First-principles data

* ordered Sn₀.₅Ge₀.₂₅Si₀.₂₅O₂ [C2/m], Si_Sn⁰ defect, 36-atom cell, from the pure elements: DFT-PBE formation enthalpy -2.4 eV
* Ga₂Al₂SiO₈(001) [C2/m], 7.4 Å film: DFT-PBEsol ⟨dNN⟩ 1.800 Å, height difference between the highest and lowest nuclei in the film 6.807 Å, minimum nearest-neighbour distance 1.747 Å
* B₈P₃N₅ [Cm]: DFT-PBEsol mass per unit volume 3.263 g cm⁻³, ⟨dNN⟩ 1.660 Å, lattice parameter a 9.792 Å, cell length b 5.593 Å, unit-cell parameter c 4.636 Å, β (conventional cell) 90.02 degrees
* 3C-SiC(110) [F4̄3m], 12.3 Å film, hydrogen-capped: rSCAN (remark: doubtful: it includes the strain energy of another functional's geometry) γ (relative to bulk and molecular H₂) -0.088 J/m2
* stishovite (SiO₂), (001) surface plane, 9.4 Å film: DFT-PBEsol calculated min. direct gap 2.450 eV [experimental value: bulk SiO2 (P42/mnm): optical gap 8.75 eV (single crystal, 290 K, optical absorption threshold)]
* marcasite-type OsSb₂(100), 8.9 Å film: SevenNet-0 (machine-learned potential) surface energy per unit area 1.6 J/m2
* PtNiSi [F-43m], (110) surface, 9.7 Å film: DFT-PBEsol surface energy per unit area 1.7 J/m2
* Al3GaO6 [Cm], neutral Al vacancy (site 2 of 3), 30-atom cell: HSEsol calculated largest gap near EF 2.987 eV, calculated E_LUMO − E_HOMO 1.618 eV, total magnetic moment per cell 3 Bohr magnetons, highest spin magnetic moment among all atomic sites 0.752 Bohr magnetons [experimental value: Al3GaO6 (alloy, R-3c): band gap 7.88 eV (film, XPS energy-loss onset)]
* C [Fd3̄m]: AM05 shear modulus (VRH average) 530.0 GPa, Young's modulus E in the Hill approximation 1144 GPa, elastic stiffness coefficient c11 1072 GPa, elastic stiffness coefficient c12 142.3 GPa, elastic stiffness coefficient c44 578.5 GPa, Hill-averaged Poisson ratio 0.079 [experimental value: shear modulus 540 GPa (diamond, 298 K, polycrystalline average), Young's modulus 1000 GPa (diamond, 298 K), C11 1079 GPa (diamond, single crystal, 298 K), C12 125 GPa (cubic, single crystal), C44 576 GPa (cubic, single crystal), Poisson's ratio 0.0704 (cubic, 298 K)]
* ScIn3Al2N6 [P3m1]: DFT-PBE lattice parameter a 3.412 Å, unit-cell parameter c 16.58 Å
* ordered Sn₀.₇₅Ge₀.₂₅O₂ [Pmmm], v_O⁰ defect (site 1 of 4), 24-atom cell, from the pure elements: DFT-PBEsol formation enthalpy 3.9 eV
* WSe₂ [P6₃/mmc], v_Se⁰ defect, under -4.5% of biaxial strain in the (0001) plane, 24-atom cell: PBE0 calculated largest gap near EF 1.755 eV, calculated E_LUMO − E_HOMO 1.755 eV [experimental value: undoped WSe2 (layer-type, P63/mmc): band gap 1.2 eV]
* tetragonal SrTiO₃(100) [I4/mcm], 5.5 Å film: DFT-PBE calculated bandgap 3.2 eV [experimental value: bulk SrTiO3 (I4/mcm): band gap 3.2 eV (single crystal, 4.2 K, spectroscopic ellipsometry)]
* LaScTe [P4/nmm]: MACE-MPA-0 (machine-learned potential) ΔEf -1.0 eV atom⁻¹
* bcc Fe [Im3̄m]: DFT-r2SCAN magnetization M 2.6 μB per atom [experimental value: saturation moment per atom 2.22 μB (ground state)]
* scrutinyite-type SnO₂(001), 10.6 Å film: DFT-PBE ⟨dNN⟩ 2.046 Å, height difference between the highest and lowest nuclei in the film 9.888 Å, minimum nearest-neighbour distance 1.996 Å
* Sn2GeTe6, sheet: PBE+D3(BJ) work function Φ 5.1 eV
* SC16 GaAs(110), 7.3 Å film: DFT (LDA) (remark: doubtful: the cells may differ in a second way, such as a distortion that only some of them made, so their differences needn't come from the stated change) E_vac − E_VBM 5.0 eV [experimental value: GaAs (F-43m): ionisation energy 5.47 eV (single crystal, (110) face, cleaved surface, photoelectric yield spectra)]
* ordered HfSe₁.₅Te₀.₅ [Cm]: PBE+D3(BJ) average volume per atom 25 A^3/atom
* WMo3Te8 [P-6m2], Sb substituting for Te (site 2 of 4), 1 in 24: rVV10 lattice parameter a 3.603 Å, unit-cell parameter c 28.20 Å, average of the 3 shortest interatomic distances from the doping site 2.777 Å, relative variation of the volume per atom -0.676 %
* Sb₂Te₃ [R3̄m], nanosheet, 3 layers: PBE+D3(BJ) CBM depth below vacuum 4.3 eV
* ordered Hf₀.₅Ti₀.₅N [Pmmn]: DFT-PBEsol mean density of states in a window of roughly ±0.4 eV centred on EF 0.350 states/eV per atom
* ordered In₀.₅Ga₀.₅Se [P3m1], nanosheet, 3 layers: MACE-MPA-0+D3(BJ) (machine-learned potential) cleavage energy Ecl 0.3 J/m2
* theta-CuGa₂, Li_Cu defect, 1 in 8: MACE-MPA-0 (machine-learned potential) energy of substitution -0.3 eV